Calculated properties

## CrSe4Te [P2/m]
r2SCAN+rVV10 results
formation energy: -0.34 eV atom⁻¹

## La4Co3O9 [Pnma]
r2SCAN+U results
formation energy: -2.80 eV atom⁻¹

## orthorhombic BaBr2 [Pnma]
DFT (r2SCAN) results
formation energy: -2.55 eV atom⁻¹
experimental value: formation enthalpy = -180.38 kcal/mol (298 K)

## CoFe3Ga [Cm]
r2SCAN+rVV10 results
formation energy: -0.12 eV atom⁻¹

## Cu2SnTe4Tl2 [Fmm2]
hybrid DFT (HSE06) results
formation energy: -0.28 eV atom⁻¹

## Ag8CrS8Sb7 [P1]
r2SCAN+rVV10 results
formation energy: -0.09 eV atom⁻¹

## AgCd2GaS4 [I-42m]
DFT (r2SCAN) results
formation energy: -0.72 eV atom⁻¹

## Bi2O5Ti [Cmc2_1]
DFT (r2SCAN) results
formation energy: -2.07 eV atom⁻¹

## PbZr3 [I-4]
DFT (r2SCAN) results
formation energy: -0.21 eV atom⁻¹

## As2O4Pb [P2_1/c]
r2SCAN+rVV10 results
formation energy: -1.37 eV atom⁻¹

## Sr6VO8 [Fm-3m]
DFT (r2SCAN) results
formation energy: -2.91 eV atom⁻¹

## LiBiGe3Te5 [R3m]
r2SCAN+rVV10 results
formation energy: -0.25 eV atom⁻¹

## RbSb [P2_1/c]
r2SCAN+rVV10 results
formation energy: -0.57 eV atom⁻¹
experimental value: RbSb (P212121): formation enthalpy = -100 kJ/mol (298.15 K, National Bureau of Standards selected value)

## Zn2P2Se6 [C2/m]
r2SCAN+rVV10 results
formation energy: -0.38 eV atom⁻¹

## Cd2Li5Sr3 [Cmmm]
r2SCAN+rVV10 results
formation energy: -0.09 eV atom⁻¹

## CaGeO3 wollastonite
DFT (r2SCAN) results
formation energy: -2.51 eV atom⁻¹
experimental value: formation enthalpy = -1280 kJ/mol (298 K, thermochemical tables)